{"compound": "CaAg4Ga2", "space_group": "P42/mnm", "method": "DFT (r2SCAN)", "r2SCAN square-wire resistivity ρ (w = 8 nm, T = 300 K, any SOC correction included) [micro-ohm cm]": 27.7, "Drude relaxation time at 300 K (r2SCAN, with any spin-orbit correction) [fs]": 10.7, "Ziman resistivity ρ_e-ph at T = 77 K (r²SCAN plus SOC correction, if any) [micro-ohm cm]": 3.27, "bare plasma frequency from the r2SCAN functional, after any correction for spin-orbit effects [eV]": 5.28, "temperature coefficient of the phonon-limited resistivity at 300 K (r2SCAN, with any spin-orbit correction) [% per K]": 0.347, "ρ_max/ρ_min over crystal directions": 1.08}
{"compound": "Ga3Zn2Nd2", "space_group": "Cmcm", "method": "DFT (r2SCAN)", "r2SCAN square-wire resistivity ρ (w = 8 nm, T = 300 K, any SOC correction included) [micro-ohm cm]": 48.3, "Drude relaxation time at 300 K (r2SCAN, with any spin-orbit correction) [fs]": 10.9, "Ziman resistivity ρ_e-ph at T = 77 K (r²SCAN plus SOC correction, if any) [micro-ohm cm]": 10.12, "bare plasma frequency from the r2SCAN functional, after any correction for spin-orbit effects [eV]": 2.87, "temperature coefficient of the phonon-limited resistivity at 300 K (r2SCAN, with any spin-orbit correction) [% per K]": 0.350, "r2SCAN electrical resistivity anisotropy ratio (max/min, including any SOC correction)": 3.43}
{"compound": "V4C3H", "space_group": "R-3m", "method": "DFT (r2SCAN)", "r2SCAN square-wire resistivity ρ (w = 8 nm, T = 300 K, any SOC correction included) [micro-ohm cm]": 33.0, "Drude relaxation time at 300 K (r2SCAN, with any spin-orbit correction) [fs]": 25.2, "Ziman resistivity ρ_e-ph at T = 77 K (r²SCAN plus SOC correction, if any) [micro-ohm cm]": 1.26, "bare plasma frequency from the r2SCAN functional, after any correction for spin-orbit effects [eV]": 2.87, "temperature coefficient of the phonon-limited resistivity at 300 K (r2SCAN, with any spin-orbit correction) [% per K]": 0.471, "r2SCAN electrical resistivity anisotropy ratio (max/min, including any SOC correction)": 2.88}
{"compound": "Ti4CN3", "space_group": "R-3m", "method": "DFT (r2SCAN)", "r2SCAN square-wire resistivity ρ (w = 8 nm, T = 300 K, any SOC correction included) [micro-ohm cm]": 26.9, "Drude relaxation time at 300 K (r2SCAN, with any spin-orbit correction) [fs]": 6.7, "Ziman resistivity ρ_e-ph at T = 77 K (r²SCAN plus SOC correction, if any) [micro-ohm cm]": 1.18, "bare plasma frequency from the r2SCAN functional, after any correction for spin-orbit effects [eV]": 6.33, "temperature coefficient of the phonon-limited resistivity at 300 K (r2SCAN, with any spin-orbit correction) [% per K]": 0.454, "r2SCAN electrical resistivity anisotropy ratio (max/min, including any SOC correction)": 1.21}
{"compound": "Sc2AsSe", "space_group": "R-3m", "system": "spin-orbit: if heavy", "method": "DFT (r2SCAN)", "r2SCAN square-wire resistivity ρ (w = 8 nm, T = 300 K, any SOC correction included) [micro-ohm cm]": 36.3}
{"compound": "GaCu2La2", "space_group": "Immm", "method": "DFT (r2SCAN)", "r2SCAN square-wire resistivity ρ (w = 8 nm, T = 300 K, any SOC correction included) [micro-ohm cm]": 137.6, "Drude relaxation time at 300 K (r2SCAN, with any spin-orbit correction) [fs]": 2.1, "Ziman resistivity ρ_e-ph at T = 77 K (r²SCAN plus SOC correction, if any) [micro-ohm cm]": 39.50, "bare plasma frequency from the r2SCAN functional, after any correction for spin-orbit effects [eV]": 3.75, "temperature coefficient of the phonon-limited resistivity at 300 K (r2SCAN, with any spin-orbit correction) [% per K]": 0.338, "ρ_max/ρ_min over crystal directions": 1.67}
{"compound": "Ca2C", "space_group": "P4/mmm", "method": "DFT (r2SCAN)", "r2SCAN square-wire resistivity ρ (w = 8 nm, T = 300 K, any SOC correction included) [micro-ohm cm]": 35.9, "Drude relaxation time at 300 K (r2SCAN, with any spin-orbit correction) [fs]": 20.8, "phonon contribution to the electrical resistivity at 77 K (Ziman formula) [micro-ohm cm]": 3.84, "bare plasma frequency from the r2SCAN functional, after any correction for spin-orbit effects [eV]": 2.86, "temperature coefficient of the phonon-limited resistivity at 300 K (r2SCAN, with any spin-orbit correction) [% per K]": 0.387, "r2SCAN electrical resistivity anisotropy ratio (max/min, including any SOC correction)": 2.62}
{"compound": "InMoZr2", "space_group": "P4/mmm", "method": "DFT (r2SCAN)", "r2SCAN square-wire resistivity ρ (w = 8 nm, T = 300 K, any SOC correction included) [micro-ohm cm]": 44.8, "Drude relaxation time at 300 K (r2SCAN, with any spin-orbit correction) [fs]": 9.3, "Ziman resistivity ρ_e-ph at T = 77 K (r²SCAN plus SOC correction, if any) [micro-ohm cm]": 6.05, "bare plasma frequency from the r2SCAN functional, after any correction for spin-orbit effects [eV]": 3.89, "temperature coefficient of the phonon-limited resistivity at 300 K (r2SCAN, with any spin-orbit correction) [% per K]": 0.355, "r2SCAN electrical resistivity anisotropy ratio (max/min, including any SOC correction)": 1.72}
{"compound": "LaBa3O4", "space_group": "C2/m", "method": "DFT (r2SCAN)", "r2SCAN square-wire resistivity ρ (w = 8 nm, T = 300 K, any SOC correction included) [micro-ohm cm]": 58.9, "Drude relaxation time at 300 K (r2SCAN, with any spin-orbit correction) [fs]": 11.9, "Ziman resistivity ρ_e-ph at T = 77 K (r²SCAN plus SOC correction, if any) [micro-ohm cm]": 4.10, "bare plasma frequency from the r2SCAN functional, after any correction for spin-orbit effects [eV]": 3.52, "temperature coefficient of the phonon-limited resistivity at 300 K (r2SCAN, with any spin-orbit correction) [% per K]": 0.385, "ρ_max/ρ_min over crystal directions": 1.19}
{"compound": "YLa3O", "space_group": "Pm-3m", "method": "DFT (r2SCAN)", "r2SCAN square-wire resistivity ρ (w = 8 nm, T = 300 K, any SOC correction included) [micro-ohm cm]": 56.0, "Drude relaxation time at 300 K (r2SCAN, with any spin-orbit correction) [fs]": 8.0, "Ziman resistivity ρ_e-ph at T = 77 K (r²SCAN plus SOC correction, if any) [micro-ohm cm]": 7.81, "bare plasma frequency from the r2SCAN functional, after any correction for spin-orbit effects [eV]": 4.02, "temperature coefficient of the phonon-limited resistivity at 300 K (r2SCAN, with any spin-orbit correction) [% per K]": 0.346, "r2SCAN electrical resistivity anisotropy ratio (max/min, including any SOC correction)": 1.00}
{"compound": "Y3C", "space_group": "R-3m", "system": "spin-orbit: if heavy", "method": "DFT (r2SCAN)", "r2SCAN square-wire resistivity ρ (w = 8 nm, T = 300 K, any SOC correction included) [micro-ohm cm]": 141.3}
{"compound": "Zr2ZnC", "space_group": "Cmcm", "method": "DFT (r2SCAN)", "r2SCAN square-wire resistivity ρ (w = 8 nm, T = 300 K, any SOC correction included) [micro-ohm cm]": 38.4, "Drude relaxation time at 300 K (r2SCAN, with any spin-orbit correction) [fs]": 12.7, "Ziman resistivity ρ_e-ph at T = 77 K (r²SCAN plus SOC correction, if any) [micro-ohm cm]": 4.43, "bare plasma frequency from the r2SCAN functional, after any correction for spin-orbit effects [eV]": 3.42, "temperature coefficient of the phonon-limited resistivity at 300 K (r2SCAN, with any spin-orbit correction) [% per K]": 0.402, "ρ_max/ρ_min over crystal directions": 2.38}
{"compound": "Mo2Ti2C3", "space_group": "C2/m", "method": "DFT (r2SCAN)", "r2SCAN square-wire resistivity ρ (w = 8 nm, T = 300 K, any SOC correction included) [micro-ohm cm]": 31.8, "Drude relaxation time at 300 K (r2SCAN, with any spin-orbit correction) [fs]": 13.9, "Ziman resistivity ρ_e-ph at T = 77 K (r²SCAN plus SOC correction, if any) [micro-ohm cm]": 1.79, "bare plasma frequency from the r2SCAN functional, after any correction for spin-orbit effects [eV]": 4.04, "temperature coefficient of the phonon-limited resistivity at 300 K (r2SCAN, with any spin-orbit correction) [% per K]": 0.448, "ρ_max/ρ_min over crystal directions": 1.92}
{"compound": "rock salt zirconium nitride", "method": "DFT (r2SCAN)", "r2SCAN square-wire resistivity ρ (w = 8 nm, T = 300 K, any SOC correction included) [micro-ohm cm]": 20.8, "Drude scattering time τ at 300 K [fs]": 4.27, "Ziman resistivity ρ_e-ph at T = 77 K (r²SCAN plus SOC correction, if any) [micro-ohm cm]": 1.39, "Drude plasma frequency calculated with r2SCAN [eV]": 8.90, "temperature coefficient of the phonon-limited resistivity at 300 K (r2SCAN, with any spin-orbit correction) [% per K]": 0.421, "r2SCAN electrical resistivity anisotropy ratio (max/min, including any SOC correction)": 1.00, "observed": "ZrN (Fm-3m): plasma energy = 8.07 eV (film, 295 K, Drude-Lorentz fit to published optical spectra)"}
{"compound": "Al2Zr5C3", "space_group": "R-3m", "method": "DFT (r2SCAN)", "r2SCAN square-wire resistivity ρ (w = 8 nm, T = 300 K, any SOC correction included) [micro-ohm cm]": 32.2, "Drude relaxation time at 300 K (r2SCAN, with any spin-orbit correction) [fs]": 13.1, "Ziman resistivity ρ_e-ph at T = 77 K (r²SCAN plus SOC correction, if any) [micro-ohm cm]": 4.66, "bare plasma frequency from the r2SCAN functional, after any correction for spin-orbit effects [eV]": 3.53, "temperature coefficient of the phonon-limited resistivity at 300 K (r2SCAN, with any spin-orbit correction) [% per K]": 0.381, "ρ_max/ρ_min over crystal directions": 7.52}
{"compound": "DyNi2Ga", "space_group": "Pmma", "method": "DFT (r2SCAN)", "r2SCAN square-wire resistivity ρ (w = 8 nm, T = 300 K, any SOC correction included) [micro-ohm cm]": 23.0, "Drude relaxation time at 300 K (r2SCAN, with any spin-orbit correction) [fs]": 16.5, "Ziman resistivity ρ_e-ph at T = 77 K (r²SCAN plus SOC correction, if any) [micro-ohm cm]": 2.70, "Drude plasma frequency calculated with r2SCAN [eV]": 4.33, "temperature coefficient of the phonon-limited resistivity at 300 K (r2SCAN, with any spin-orbit correction) [% per K]": 0.357, "r2SCAN electrical resistivity anisotropy ratio (max/min, including any SOC correction)": 1.65}